Task: estimate the DFT-HSE06 result for SnSiO4 [Pnc2].
Answer: incompressibility 182 GPa

Task: estimate the MGGAC result for L12 PtNi3 [Pm-3m] (-2% biaxial strain in the (110) plane).
Answer: magnetization M 0.71 μB/atom
In experiments on unstrained PtNi3 (Cu3Au type (L1_2), ordered, Pm-3m), the saturation moment per atom is 0.38 μB (annealed, ordered; extrapolated to 0 K).

Q: What does PET-MAD-S 1.6 (machine-learned potential) give for CsAg₂Cl₂I [P2₁/m, monoclinic]?
A: The formation enthalpy is -1.13 eV atom⁻¹.

Q: What does HSEsol give for Ca₆SeS₅ [P6̄2m, hexagonal]?
A: The calculated min. direct gap is 3.788 eV.

Task: estimate the PBEsol+D3 result for ordered Ca₂Mg₀.₅Zn₀.₅O₃ [C2/m, monoclinic] (remark: doubtful).
Answer: hole effective mass mh* harmonically averaged over directions 1.420 m₀

Q: What does DFT-r2SCAN give for Rb₂NaAsF₆ [Fm3̄m, cubic]?
A: The lowest optical phonon frequency at Γ (imaginary shown as negative) is 57.76 cm^-1, the mean electronic dielectric constant ε∞ is 2.331, the long-wavelength index of refraction (isotropic average) is 1.527 and the optical birefringence (extraordinary minus ordinary) is 0.000.

Task: estimate the SevenNet-l3i5 (machine-learned potential) result for AgHg₂InSe₄ [I4̄2m, tetragonal].
Answer: lowest optical phonon frequency at Γ (imaginary shown as negative) 22.80 cm^-1

Task: estimate the DFT-r2SCAN result for YMgLaAg [F-43m].
Answer: density ρ 5.390 g cm⁻³, mean nearest-neighbour (NN) spacing 3.302 Å, unit cell dimension a 7.627 Å and average distance from the Y site to its 8 nearest neighbors 3.302 Å

Q: What does PBEsol+DMFT give for 2H-MoTe2 [P63/mmc] (-1.5% uniaxial strain along [0001])?
A: The largest local d moment surviving at long times in the paramagnet is 0.000 μ_B and the largest instantaneous d-shell moment m_inst is 1.787 μ_B.

Q: What does DFT-PBEsol give for CaMg₂Sb₂ [P3̄m1, trigonal] (+3% (0001) biaxial strain)?
A: The unit cell dimension a is 4.782 Å, the c lattice constant is 7.314 Å, the density ρ is 3.808 g cm⁻³, the mean nearest-neighbour (NN) spacing is 2.974 Å, the smallest first-neighbour distance of antimony is 2.899 Å and the largest Sb–ligand distance in the first coordination shell is 3.274 Å.
When unstrained CaMg2Sb2 (Al2CaSi2 type, P-3m1) is measured, the density is 3.95 g/cm³ (direct density measurement). When unstrained CaMg2Sb2 (P-3m1) is measured, a = 4.649, c = 7.561 Å (polycrystal, powder X-ray diffraction).

Task: estimate the DFT-PBEsol result for MgSnPAs [R3m].
Answer: incompressibility 50 GPa

Q: What does DFT-r2SCAN give for Mg₃Pd₆Ag₂Au [C2/m, monoclinic] (+0.8% (001) biaxial strain)?
A: The volume is 16.0 Å³/atom.

Task: estimate the MS-B86bl result for ScZrRuCo [F4̄3m, cubic] (remark: doubtful: a missing or small moment may come from starting with too little spin, or none).
Answer: volume 16.3 Å³/atom

Q: What does PET-OMat-S (machine-learned potential) give for MgCdSe2 [R3m]?
A: The lattice thermal conductivity at 300 K, averaged over x, y and z is 7.834 W/m·K, the basal-plane (⊥ c) lattice thermal conductivity at T = 300 K is 8.311 W/m·K, the lattice thermal conductivity parallel to c (300 K) is 6.879 W/m·K and the lattice thermal conductivity (κxx + κyy + κzz)/3 at 300 K with one isotope per element is 8.108 W/m·K.

Q: What does DFT-HSE06 give for GaBr₂I [C2/m, monoclinic]?
A: The calculated min. direct gap is 2.421 eV.

Q: What does LDA+U give for EuNi₂Si₂ [I4/mmm, tetragonal]?
A: The density of electronic states g(E) within roughly 0.4 eV on either side of the Fermi level is 0.726 states/eV per atom and the max. atomic spin moment ms is 6.656 μ_B.

Task: estimate the DFT-PBEsol result for ordered CuZn₀.₅Cd₀.₅VO₄ [C2/m, monoclinic].
Answer: incompressibility 132 GPa

Task: estimate the rMS-RPBEl result for Zr₃MoRu₂ [P4/mmm, tetragonal].
Answer: formation enthalpy -0.43 eV atom⁻¹

Task: estimate the MS-PBEl result for YPtAuAg [I-4m2] (+1% uniaxial strain along [001]).
Answer: density of electronic states g(E) within roughly 0.2 eV on either side of the Fermi level 0.342 states/eV per atom, mean Fermi velocity ⟨vF⟩ 6.084 10⁵ m/s, ΔE vs. the undeformed cell 0.541 meV atom⁻¹ and uniaxial tensile stress (negative in compression) 1.143 GPa

Task: estimate the DFT-HSE06 result for Ca₃ZnN₂O [P4/mmm, tetragonal].
Answer: density ρ 3.528 g cm⁻³, mean nearest-neighbour (NN) spacing 2.125 Å, unit cell dimension a 3.532 Å, c lattice constant 8.664 Å and mean distance between the Ca site and its first-shell neighbors 2.475 Å

Task: estimate the DFT-PBEsol result for CsAgLi2Sn2S4 [Cm] (on the lattice of CsKLi2Sn2S4).
Answer: mean nearest-neighbour (NN) spacing 2.536 Å and average distance from the Ag site to its 14 nearest neighbors 3.373 Å

Q: What does PET-OMAD-S (machine-learned potential) give for HgBe4SSe4 [R3m]?
A: The formation enthalpy is -0.66 eV atom⁻¹.

Task: estimate the r²SCAN+D3(BJ) result for Rb₃TaS₂Se₂ [Fmm2, orthorhombic].
Answer: mean electronic dielectric constant ε∞ 3.517 and long-wavelength index of refraction (isotropic average) 1.875

Q: What does DFT-r2SCAN give for BaTiMnAs₂O [Pmmm, orthorhombic]?
A: The formation enthalpy is -1.54 eV atom⁻¹.